Simulation summary

r²SCAN+rVV10 run on TaNbRu4Pt2 (space group I4/mmm) finished: ΔH_f = -0.47 eV per atom
PET-MAD-S 1.6 (machine-learned potential) run on Al2InGaNSb3 (space group Amm2) finished: ΔH_f = -0.09 eV per atom
r²SCAN+rVV10 run on barium stannate (space group C2/m) finished: ΔH_f = -2.33 eV per atom
MACE-MPA-0 (machine-learned potential) run on HfZrSn (space group P4/nmm) finished: ΔH_f = -0.40 eV per atom
LAK run on Hf2Ag (space group I4/mmm) finished: ΔH_f = -0.01 eV per atom
r2SCAN run on Mg6Ga3Si2Ge (space group C2) finished: ΔH_f = -0.15 eV per atom
r²SCAN+rVV10 run on Zr6Cr3NiIr2 (space group Cmmm) finished: ΔH_f = -0.30 eV per atom
PBEsol run on Co2WSi6 (space group C222) finished: ΔH_f = -0.19 eV per atom
RPA@r²SCAN run on TiSn3C4 (space group P3m1) finished: ΔH_f = 0.46 eV per atom
PBEsol run on VFeO3 (space group R3c) (remark: doubtful) finished: ΔH_f = -1.86 eV per atom
r²SCAN-L run on FeMn3B2 (space group Fmm2) (remark: doubtful: it includes the strain energy of another functional's geometry) finished: ΔH_f = -0.26 eV per atom
r2SCAN run on Ni5ZnSe (space group P4/mmm) finished: ΔH_f = -0.11 eV per atom
vdW-DF3-opt1 run on Ta5Sn (space group Cmmm) (remark: doubtful: it includes the strain energy of another functional's geometry) finished: ΔH_f = -0.02 eV per atom
r2SCAN run on calcium chloride (space group Fm-3m) finished: ΔH_f = -2.68 eV per atom; vs experimental value: CaCl2 (Pnnm): formation enthalpy = -190 kcal/mol
PBEsol run on LaPtBiO6 (space group P312) finished: ΔH_f = -1.60 eV per atom
SevenNet-0 (machine-learned potential) run on ZnRhIn2 (space group P4/mmm) finished: ΔH_f = -0.14 eV per atom
r2SCAN run on Ag3GaP2O8 (space group C2/m) finished: ΔH_f = -1.68 eV per atom
PBEsol run on AlB2-type niobium diboride finished: ΔH_f = -0.79 eV per atom; vs experimental value: formation enthalpy = -198 kJ/mol (298 K, calorimetry)
PBEsol run on Ag2SnSe2Te (space group Cmc21) finished: ΔH_f = -0.14 eV per atom
HSE06 run on Ag4Al (space group Immm) (remark: doubtful: it includes the strain energy of another functional's geometry) finished: ΔH_f = -0.03 eV per atom
r²SCAN+D3(BJ) run on AsTeS2 (space group P1) finished: ΔH_f = -0.10 eV per atom
PBEsol run on CaCd5P4 (space group P-3m1) finished: ΔH_f = -0.27 eV per atom
PBEsol+SOC run on SrAgRhH6 (space group F-43m) (remark: doubtful: it includes the strain energy of another functional's geometry) finished: ΔH_f = -0.34 eV per atom
HSE06 run on Rb2AuCl (space group R-3m) finished: ΔH_f = -1.12 eV per atom